DFT results

Cu2Na2Te4Zr in C2/m / LDA / calculated band gap 0.00 eV
LaS2 in C2/m / r²SCAN / lowest optical phonon at the zone centre (negative if imaginary) 70.62 cm⁻¹ / mean electronic relative permittivity 6.370 / long-wavelength refractive index (mean over directions) 2.524
AgCa2Zn in P4/mmm / GGA-PBEsol / calculated band gap 0.00 eV
Ba2Ca2SbTe2Cl in I4/mmm / GGA-PBEsol / formation energy -1.61 eV per atom
famatinite Cu3S4Sb in I-42m, -1% uniaxial strain parallel to [100] / mBEEF / density of states within about 0.2 eV of the Fermi level 0.153 states/eV per atom
Mg2Ga3 in R-3m / GGA-PBEsol / volume 18.7 Å³ per atom
BaCSnSr2 in P4/mmm / MACE-MPA-0 (machine-learned potential) (remark: doubtful: it relaxed to a cell whose proportions differ from the given one's by over 8%; without LO-TO splitting) / highest zone-center phonon 211 cm⁻¹
AlB2N3 in I-4m2, +0.75% (110) biaxial strain / SevenNet-0 (machine-learned potential) / volume 7.4 Å³ per atom
Sr6AlFeO2 in Fm-3m, -0.5% uniaxial strain along [111] / MACE-MPA-0 (machine-learned potential) / energy relative to the unstrained cell 0.164 meV/atom / uniaxial stress, positive in tension -0.372 GPa
NaLiBaSnO4 in I-4 / GGA-PBEsol / calculated band gap 2.66 eV
As6CuPdZr4 in I-42m / r²SCAN / volume 18.7 Å³ per atom
MgCN2 in R-3m / DSH / calculated smallest direct gap 7.192 eV
Cd2Hg2S3Se in Amm2 / PET-MAD-S 1.6 (machine-learned potential) / volume 26.6 Å³ per atom
MgSrTe2 in R-3m / r²SCAN (remark: without LO-TO splitting) / highest zone-center phonon 217 cm⁻¹
Ga3InSeTe3 in P3m1, -0.75% (0001) biaxial strain / HSE06+D3 / volume 30.4 Å³ per atom
NZr in P63/mmc / r2SCAN-L / volume 12.1 Å³ per atom; vs experiment: NZr (Fm-3m): volume = 11.99 Å³/atom (diffraction)
Ta4Ni3 in P6/mmm / EAM (force field) (remark: without LO-TO splitting) / highest zone-center phonon 337 cm⁻¹
Na2OP2Pt2S7 in Cm / HSE / calculated band gap 2.72 eV
YbHgSn in P63mc, -2% biaxial strain in the (0001) plane / GGA-PBEsol (remark: doubtful) / density of states within about 0.2 eV of the Fermi level 0.663 states/eV per atom
GeLa2Rh3 in R-3m / PET-OMat-S (machine-learned potential) / volume 19.3 Å³ per atom
CN2Nb2Ta in Amm2 / GGA-PBEsol / volume 10.8 Å³ per atom
Al3PdZr2 in R-3m, +3% uniaxial strain parallel to [1-100] / PET-OMat-S (machine-learned potential) / lowest optical phonon at the zone centre (negative if imaginary) 112.3 cm⁻¹
Br2HfI4Tl2 in C2/m / r²SCAN / formation energy -1.23 eV per atom
AlCa3 in Pm-3m / HISS / mean Fermi velocity 2.952 10⁵ m/s
In2NSb in Pmc21 / HSE (remark: doubtful: it includes the strain energy of another functional's geometry) / formation energy 0.15 eV per atom
CaNiPd in Imma / AM05 / calculated band gap 0.00 eV
As4In5Sb in I-4m2, +1.6% uniaxial strain parallel to [001] / HISS+SOC / calculated band gap 0.34 eV
Au3BiKNa2Sb in R3m / HSE / volume 27.5 Å³ per atom
BaCaGaIr in R3m / r²SCAN / density of states within about 0.2 eV of the Fermi level 0.748 states/eV per atom / Drude plasma energy (mean over directions) 2.209 eV / Drude plasma energy (in the basal plane) 2.292 eV / Drude plasma energy (along c) 2.032 eV / resistivity times mean free path, ρλ (mean over directions) 34.77 10⁻¹⁶ Ω m² / resistivity times mean free path, ρλ (in the basal plane) 33.08 10⁻¹⁶ Ω m²
CsCl-type CuSc / GGA-PBEsol / density of states within about 0.4 eV of the Fermi level 0.832 states/eV per atom / shear modulus (Hill average) 45.55 GPa / Young's modulus (Hill average) 118.3 GPa / elastic constant C11 145.8 GPa / elastic constant C12 73.98 GPa / elastic constant C44 53.40 GPa
CdI6Pb2 in P-31m / rVV10 / hole mass (harmonic mean over directions) 0.773 m_e / shear modulus (Hill average) 7.18 GPa / Young's modulus (Hill average) 18.91 GPa / elastic constant C11 31.27 GPa / elastic constant C12 11.59 GPa
Cs2S2Te in Cmc21 / GGA-PBEsol / transverse speed of sound in a polycrystal 1.477 km/s / elastic Debye temperature 150.4 K